1. TaAuAl in P4/nmm, (001) surface, 8.7 Å film: HSE06 hybrid DFT (remark: doubtful: it includes the strain energy of another functional's geometry) E_surf 1.06 J/m^2
2. H3SBr in R3m: r2SCAN+D3(BJ) (remark: doubtful: it relaxed to a cell whose proportions differ from the given one's by over 8%) C44 10.75 GPa, Poisson's ratio (Hill) 0.285
3. CrRh2Te4 in C2/m: r2SCAN meta-GGA N(E) within ~0.2 eV of EF 0.336 states/eV per atom, spin polarisation near the Fermi level 62.22 %, largest single-site spin moment (m_max) 3.702 μ_B
4. SrRuSn3 in I4mm, Ga substituting for Sn (6-fold site), 1 in 15: r2SCAN meta-GGA (remark: doubtful: the cells may differ in a second way, such as a distortion that only some of them made, so their differences needn't come from the stated change) N(E) within ~0.4 eV of EF 0.543 states/eV per atom
5. hexagonal magnesium boron nitride, fluorine-for-nitrogen substitution (4-fold site), site fraction 1/18: HSE06 hybrid DFT calculated maximum bandgap in the neighbourhood of the Fermi energy 2.648 eV, calculated highest occupied to lowest unoccupied eigenvalue gap 2.648 eV
6. ordered SrCaSi0.25Ge0.75 in I4mm: optPBE-vdW harmonic average of the effective mass of holes over crystal directions 0.341 m₀, shear modulus (VRH average) 19.64 GPa, polycrystalline Young's modulus (Hill) 49.00 GPa, maximum zone-centre phonon frequency ω_max of the modelled cell 243.6 cm^-1, mixing energy relative to SrCaGe and SrCaSi in the P4/nmm structure 0.132 meV atom⁻¹, Poisson's ratio (Hill) 0.248
7. YFe6Ga6 in Immm, neutral yttrium-on-iron antisite (site 2 of 2), vs. pure elements, 26 atoms/cell: PET-OMat-S (machine-learned potential) E_f 2.35 eV
8. Zr3Ti2Sb3 in P63/mcm: OFR2 N(E) within ~0.4 eV of EF 0.894 states/eV per atom
9. ZrTiN in C2/m: r2SCAN meta-GGA volume per atom 14.4 A^3/atom
10. WSi4C5 in P3m1, Ge substituting for Si (site 2 of 4), 1 in 16: SevenNet-l3i5 (machine-learned potential) substitution energy 1.47 eV
11. Mg2CuF8 in C2/m: SevenNet-l3i5 (machine-learned potential) enthalpy of formation -2.38 eV atom⁻¹
12. RbNaCdO2 in C2/c, (001)-oriented surface, 7.2 Å thick layer: r2SCAN+D3(BJ)-ATM valence band maximum below the vacuum level 3.87 eV
13. TiRuAgAl in I-4m2, (100) surface, 3.7 Å film: r2SCAN+rVV10 (remark: doubtful) E_vac − EF 3.77 eV
14. BaSrSb2H2 in P1: DFT-LDA calculated band gap Eg 0.00 eV
15. CoNi5S8 in I-4m2: r2SCAN meta-GGA cell length a 6.617 Å, c-axis length 9.358 Å
16. minium (lead tetroxide): r2SCAN meta-GGA enthalpy of formation -1.20 eV atom⁻¹; vs experiment: formation enthalpy -171.7 kcal/mol, or -1.064 eV/atom (red lead, 298 K)
17. Mg3IrAu2 in P4/mmm, (110)-oriented surface, 6.6 Å thick layer: HSE03 (remark: doubtful: it includes the strain energy of another functional's geometry) E_surf 1.24 J/m^2
18. Ag2Bi2O2SSe in P4mm, Te substituting for S, 1 in 4: r2SCANh calculated maximum bandgap in the neighbourhood of the Fermi energy 1.310 eV, calculated highest occupied to lowest unoccupied eigenvalue gap 1.310 eV
19. ZrRhCuIn in F-43m, (110)-oriented surface, 9.1 Å thick layer: r2SCAN meta-GGA E_surf 1.53 J/m^2
20. Mg2Al2S3Te2 in P-3m1, sheet, 2 layers: HSE06+D3 EA 2.73 eV
21. Nb2Mn3Al in P63/mmc: rev-vdW-DF2 (remark: doubtful: it includes the strain energy of another functional's geometry) enthalpy of formation -0.22 eV atom⁻¹
22. HfZrMo in I4mm, (100)-oriented surface, 5.0 Å thick layer: r2SCAN+SOC E_surf 1.99 J/m^2
23. PdGeSe4, sheet: HSE06 hybrid DFT calculated maximum bandgap in the neighbourhood of the Fermi energy 1.033 eV, calculated highest occupied to lowest unoccupied eigenvalue gap 1.033 eV
24. MgPb4S5 in Immm, neutral missing lead atom (site 2 of 2), vs. pure elements, 30 atoms/cell: SCAN (remark: doubtful: it includes the strain energy of another functional's geometry) E_f 2.14 eV
25. WAlO4 in Cmmm, Mo substituting for W, 1 in 4: r2SCAN meta-GGA (remark: doubtful: the cell's symmetry or starting geometry may have kept it from a lower structure) N(E) within ~0.4 eV of EF 0.190 states/eV per atom
26. MgMoF5 in C2/c, neutral missing fluorine atom (site 1 of 3), vs. pure elements, 28 atoms/cell: r2SCAN meta-GGA (remark: not the ground state; doubtful: the run may have ended in a false, metastable or unconverged electronic or spin state) E_f 5.65 eV
27. ordered Hg0.5Zn0.5Te in Pna21, (100)-oriented surface, 3.8 Å thick layer: HSE06 hybrid DFT E_surf 0.14 J/m^2
28. Y6RuRh5 in Cmmm, (010)-oriented surface, 14.3 Å thick layer: DFT (PBEsol) E_vac − EF 3.62 eV
29. La2ZnTiO6 in P21/c: DFT (PBEsol) volume per atom 12.2 A^3/atom; vs experiment: volume 12.33 Å³/atom (diffraction)
30. Cu2HfS2Se in C2/m, (001)-oriented surface, 13.3 Å thick layer: DFT (PBEsol) EA 4.02 eV
31. In3P2As in Pmn21, (100)-oriented surface, 10.5 Å thick layer: r2SCAN meta-GGA E_surf 0.66 J/m^2
32. RuBiAs in P21/c: SevenNet-0 (machine-learned potential) shear modulus (VRH average) 19.32 GPa, polycrystalline Young's modulus (Hill) 54.24 GPa, Poisson's ratio (Hill) 0.403, isotropic aggregate VP 3.479 km s⁻¹, polycrystalline transverse sound velocity 1.400 km s⁻¹, elastic Debye temperature θD 169.5 K